Calculated properties

Within HSEsol, cubic pyrochlore Cd2Re2O7 is found to have a calculated band gap of 0.00 eV. Experimentally, Cd2Re2O7 (Fd-3m) has a band gap of 0 eV (pyrochlore, a metal, no gap). NaBO2 (space group R-3c) was studied in revTPSS, where its volume equals 11.1 Å³/atom. In the lab, it shows a volume of 11.08 Å³/atom (diffraction).